DFT results

r2SCAN predicts that CdPd₃Sr₃ (Cmcm) has a ρ(300 K) for 8 nm × 8 nm wire (r2SCAN, SOC-corrected where applicable) of 37.0 μΩ cm, a Drude scattering time τ at room temperature of 21.8 fs, a phonon-limited resistivity at 77 K from the Ziman formula (r2SCAN, including any spin-orbit correction) of 4.75 μΩ cm, a plasma energy ħω_p (r2SCAN) of 3.18 eV, a temperature coefficient of the phonon-limited resistivity at room temperature (r2SCAN, with any spin-orbit correction) of 0.343 % per K and a ρ_max/ρ_min over directions (r2SCAN, SOC-corrected where applicable) of 1.54.

r²SCAN+rVV10 predicts that GaLa₃Se₆ (Cmc2₁) has a volume of 29 Å3/atom.

r2SCAN gives ordered Ta₀.₆Nb₀.₄ (I4/mmm) a net spin moment of 0.0 μB/atom.

r2SCAN gives BaAgS₂O₈ (C2/m) a net spin moment of 0.0 μB/atom.

r²SCAN+rVV10 gives SnSiSe3 (C2/m) a B0 of 25 GPa.

HSE06 gives YPb₂SbO₆ (Fm-3m) a calculated VBM–CBM gap of 3.6 eV.

r2SCAN gives NiZrB₄ (Cmmm) a shear modulus of 161 GPa and a modulus of elasticity in tension of 398 GPa.

r2SCAN gives CdZnTe2 (I-42d) a κL along a at room temperature (BTE, r2SCAN) of 5.66 W/(m·K), a κL along b at room temperature (r2SCAN, phonon BTE) of 5.66 W/(m·K), a κL along c at room temperature (r2SCAN-BTE) of 5.20 W/(m·K), a Λ at κ_cum/κL = 0.5 (r2SCAN phonon BTE, 300 K) of 150.5 nm, an average LTC at room temperature excluding isotope scattering, from r2SCAN Boltzmann transport calculations of 5.59 W/(m·K) and a τ_4ph⁻¹/τ_tot⁻¹ for heat-carrying modes (r2SCAN-BTE, T = 300 K) of 18.0 %. Experiment gives Cd0.5Zn0.5Te (alloy, F-43m) a thermal conductivity of 2.473 W/(m K) (295 K, photopyroelectric diffusivity and effusivity).

r²SCAN with independent particles and HSE06's gap, where absorption reaches 1 per μm gives Sn₃TiCa₄Si₄O₂₀ (P-1) (gap: HSE06, wavelength: 589, thickness: 500) (remark: 0.32 eV above the gap) an E(α = 1 μm⁻¹) of 5.52 eV.

r2SCAN predicts that In₄Sb₂S₉ (P2₁/m) has a volume of 26 Å3/atom.

r²SCANh gives MoLu₂O₆ (P321) a formation energy from the elements of -3.1 eV atom⁻¹.

r2SCAN gives Bi₂K₅Sb₂ (C2/m) (wavelength: 633, thickness: 10) a lowest plasma energy ħω_p over all polarisations of 0.44 eV, an intermediate-to-maximum principal plasma frequency ratio of 0.39, an optical transmission window width above the lowest-energy plasmon of 0.56 eV, a reflectance R at λ = 633 nm of 27 %, a LSPR quality factor −ε′/ε″ (λ = 633 nm) of 0.00 and a lightness L* of 59.

HSE06 predicts that cubic perovskite TiCaO₃ has a calculated minimum direct band gap of 3.91 eV. Experimentally, TiCaO3 (orthorhombic perovskite, Pnma) has a smallest direct gap of 3.5 eV (Gamma-Gamma, approximate).

RPBE predicts that ordered Hf₀.₈Ti₀.₂C (R-3m) (compare: mixture) has a V0 (RPBE) of 12.33 Å3/atom and a RPBE enthalpy of formation ΔHf at 0 K of -0.828 eV atom⁻¹.

HSE06 gives GaZn₂AgS₄ (I-42m) a calculated minimum direct band gap of 2.65 eV, a calculated band gap with SOC of 2.65 eV, a density of 4.35 g/cm3 and a formation energy with respect to competing phases of 8 meV per atom.

Boltzmann equation in PET-MAD, on a structure that the potential relaxed and DFT didn't predicts that beta-B2O3 (Cmc21) (temperature: 300) has a directionally averaged lattice contribution to the thermal conductivity at room temperature (MLFF + BTE) of 102.57 W/(m·K), a highest principal lattice thermal conductivity at room temperature from the Peierls–Boltzmann equation with a machine-learned force field of 111.18 W/(m·K), a κL along the lowest-κ direction at room temperature (MLIP, BTE) of 92.04 W/(m·K), a MLIP-based Boltzmann-transport lattice thermal conductivity anisotropy (highest/lowest direction) at room temperature of 1.21, an isotropic average of κl at room temperature in the absence of isotopic disorder (MLFF-based Boltzmann transport calculation) of 105.21 W/(m·K) and a phonon ⟨Γ/ω⟩ at room temperature (MLIP, BTE) of 0.36 %. Experiment gives B2O3 (amorphous) a thermal conductivity of 0.58 W/(m K) (300 K).